First-principles data

When Cu2Se [Pn-3m] is calculated with r²SCAN+D4, the volume is 23 Å³/atom. As measured, Cu2Se (F-43m) has a volume of 16.60 Å³/atom (diffraction).

When Al4GaP5 [I-4] (+1% biaxial strain in the (110) plane, other dimensions held) is calculated with hybrid DFT (HSE06), the computed band gap E_g is 2.3 eV.